## Zr2AgAs4 in No. 115
DFT-PBEsol results
V/N: 19 Å3/atom

## Hf5Cr in No. 123
PET-OMat-S (machine-learned potential) results
elastic constant C44: 38.75 GPa
Poisson's ratio from the Hill-averaged bulk and shear moduli: 0.341
longitudinal wave speed cL in a polycrystal: 3.332 km/s
S-wave velocity of the polycrystalline material: 1.637 km/s
Debye temperature ΘD from the average sound velocity: 199.8 K

## HgBe4STe4 in No. 160
DFT-PBEsol results
computed minimum direct band gap: 0.392 eV

## Sn3Te4 in R-3m
DFT (LDA) results
computed band gap Eg: 0.0 eV

## Pb2ZrTiO6 in Cm, -3% biaxial strain in the (010) plane
HISS results
V/N: 13 Å3/atom

## TaNb2Pt3 in No. 123
MACE-MPA-0 (machine-learned potential) results
bulk modulus K: 248 GPa

## krypton in No. 223, at 1.5 GPa
optPBE-vdW results
minimum optical phonon frequency ω_min at the Γ point (imaginary modes negative): 24.88 cm⁻¹

## rutile VO2 in P42/mnm, +0.75% biaxial strain in the (110) plane
rev-vdW-DF2 results
computed band gap Eg: 0.0 eV
lab value: unstrained VO2 (monoclinic M1, P21/c): optical gap = 0.6 eV (insulating phase)

## silica in No. 182, +0.8% uniaxial strain along [0001]
Vashishta (force field) results
minimum optical phonon frequency ω_min at the Γ point (imaginary modes negative): -89.37 cm⁻¹

## Y2Ag2Ga in No. 65
HSEsol results
computed band gap Eg: 0.0 eV

## YSc2Ga2N5 in No. 139
DFT (r2SCAN) results
crystal density: 5.591 g/cm³
avg. NN distance rNN: 2.139 Å
unit-cell edge length a: 3.215 Å
length of lattice vector c: 22.32 Å
average of the 6 shortest interatomic distances from the Ga site: 2.255 Å

## In2Ga3AlP6 in No. 115
SG4 results
formation energy per atom: -0.3 eV per atom

## Ba10SbP7 in No. 5
DFT-PBEsol results
formation energy per atom: -1.1 eV per atom

## Mg5CdTe6 in No. 157
DFT-PBEsol results
computed minimum direct band gap: 2.063 eV

## CsZn4BiAs2 in No. 123, +2% uniaxial strain along [001], other dimensions held
hybrid DFT (HSE06) results
remark: without LO-TO splitting
ω_max(Γ): 216 cm⁻¹

## BaMg4La in No. 216
DFT (r2SCAN) results
computed band gap Eg: 0.0 eV

## Ba3Ca3Se5S in No. 8
r2SCAN-L results
formation energy per atom: -2.2 eV per atom

## LaScSe2 in No. 160
optB86b-vdW results
formation energy per atom: -1.8 eV per atom

## Cs3AuCl2 in No. 139
mBEEF results
V/N: 47 Å3/atom

## Zr2Si in I4/mcm, +0.8% biaxial strain in the (001) plane
mBEEF results
V/N: 19 Å3/atom
lab value: unstrained Zr2Si (I4/mcm): volume = 19.39 Å³/atom (diffraction)

## Sc3AlO in No. 221, on the lattice of Sc3GaO
WC results
mean density of states in a window of roughly ±0.2 eV centred on EF: 0.606 states/eV per atom

## magnesium nitride in No. 194, -1.5% biaxial strain in the (0001) plane
DFT (r2SCAN) results
minimum optical phonon frequency ω_min at the Γ point (imaginary modes negative): 141.6 cm⁻¹

## Gd5ScTeO12 in No. 1
hybrid DFT (HSE06) results
maximum atom-resolved spin moment: 6.922 Bohr magnetons
mixing energy relative to Gd6TeO12 and Sc6TeO12 in the R-3 structure: 12.03 meV atom⁻¹

## SiGeS3Se in No. 1
HSE06+D3(BJ) results
computed band gap Eg: 2.9 eV

## B2Al2P3As in No. 156
HISS results
computed minimum direct band gap: 2.312 eV

## LaSc2Cu in No. 99
DFT-PBEsol results
mean density of states in a window of roughly ±0.2 eV centred on EF: 1.673 states/eV per atom
average Fermi velocity: 2.032 10⁵ m/s

## Li2BaSe2 in No. 139
DFT-PBEsol results
εs: 17

## Sn2PtS4Se2 in No. 12, +1% biaxial strain in the (100) plane, other dimensions held
rVV10 results
minimum optical phonon frequency ω_min at the Γ point (imaginary modes negative): 51.90 cm⁻¹

## Mg5Se2Te3 in No. 119
DFT-PBEsol results
formation energy per atom: -1.0 eV per atom

## Hf3SnO8 in No. 121
DFT (r2SCAN) results
εs: 93
lab value: Hf3SnO8 (alloy, Pbcn): static permittivity = 13 (dielectric measurement)

## Al3GaInN5 in Imm2
DFT (r2SCAN) results
CBM effective mass: 0.39 m₀

## K3CrMo2O6 in No. 12
DFT (r2SCAN) results
remark: not the ground state; doubtful: the cell isn't fully relaxed
maximum atom-resolved spin moment: 2.649 Bohr magnetons